crystal & space group & case & method & remark & highest-frequency Γ mode without LO–TO splitting [cm^-1] & observed \\
\hline
WMoGe2Si2 & P4/mmm & - & r2SCAN & without LO-TO splitting & 428 & - \\
rhombohedral Al4C3 & R-3m & at 2 GPa & PBEsol & without LO-TO splitting & 868 & Al4C3 (R-3m): highest zone-centre phonon = 864 cm⁻¹ (the highest of six Raman-active modes, at room temperature, by Raman spectroscopy, on a powder) \\